tetragonal SnO2 (tin dioxide) (P42/nmc) by PBE0 -> calculated E_g 3.15 eV [expt.: SnO2 (phase not stated): band gap 3.5 eV (approximate value, undoped n-type)]
Ni (Fm-3m) by r2SCAN -> average DOS within approximately ±0.2 eV of the Fermi level 1.232 states/eV per atom, average band velocity magnitude at E_F 3.562 10⁵ m/s, spin polarisation near the Fermi level -76.91 %, highest spin magnetic moment among all atomic sites 0.812 Bohr magnetons [expt.: ordered moment 0.62 μB (for Ni, neutron scattering)]
hexagonal B2 Tm1 V1 (P63/mmc) by PBE -> volume 13.6 A^3/atom
orthorhombic Ba1 O6 Pb1 Sn1 Ti1 (Ama2) by HSEsol -> calculated E_g 4.15 eV
monoclinic Au2 Ga3 Ir2 Si3 (Pm) by PBE (remark: doubtful: it includes the strain energy of another functional's geometry) -> ΔH_f -0.19 eV per atom
monoclinic As1 O5 P1 (Cc) by r²SCAN+D3(BJ)-ATM -> ΔH_f -1.60 eV per atom
trigonal As1 Cd2 Cl1 (P3m1) by PW91 (remark: without LO-TO splitting) -> top zone-centre optical mode 204 cm^-1
NiZnTi2O6 (R3), -3% uniaxial strain along [1-100] by PBEsol -> calculated E_g 1.06 eV